Benchmark for AuSb2 (Fm-3m)

Lattice constant a
- expt.: 6.656 Å (diffraction)
- calculated, GGA-PBE: 6.876 Å
- calculated, GGA-PBEsol: 6.772 Å

Volume
- expt.: 24.57 Å³/atom (diffraction)
- calculated, GGA-PBE: 27.57 Å³/atom
- calculated, SevenNet-0 (machine-learned potential): 27.15 Å³/atom
- calculated, AM05: 25.92 Å³/atom
- calculated, optB86b-vdW: 26.63 Å³/atom
- calculated, CHGNet 0.3.0 (machine-learned potential): 26.44 Å³/atom
- calculated, optB88-vdW: 27.29 Å³/atom
- calculated, r2SCAN+D3(BJ): 26.12 Å³/atom
- calculated, PET-MAD-S 1.6 (machine-learned potential): 26.49 Å³/atom
- calculated, DFT-LDA: 25.46 Å³/atom
- calculated, PBE+D3(BJ): 26.03 Å³/atom
- calculated, r²SCAN: 26.6 Å³/atom
- calculated, GGA-PBEsol: 25.88 Å³/atom
- calculated, r2SCAN+D4: 26.28 Å³/atom
- calculated, revPBE+D3(BJ): 25.52 Å³/atom